Ca2O3Sr (P-3m1); DFT-LDA; V/N: 14 Å³/atom
CoNiPd2 (P4/mmm); EAM (force field); V/N: 13 Å³/atom
AlAu4 (I4/m); r2SCAN meta-GGA; V/N: 17 Å³/atom [observed: AlAu4 (P213): volume = 16.59 Å³/atom (diffraction)]
AgAlInLa (F-43m); DFT (PBEsol); V/N: 22 Å³/atom
Hf2SnS4Se2 (Cm); HSE06+D3(BJ); V/N: 22 Å³/atom
AuCl6Zr (P-1); rVV10; V/N: 25 Å³/atom
Mo5Ta (Cmmm); EAM (force field); V/N: 16 Å³/atom
Mg3N2 (P-3m1); mBEEF; V/N: 11 Å³/atom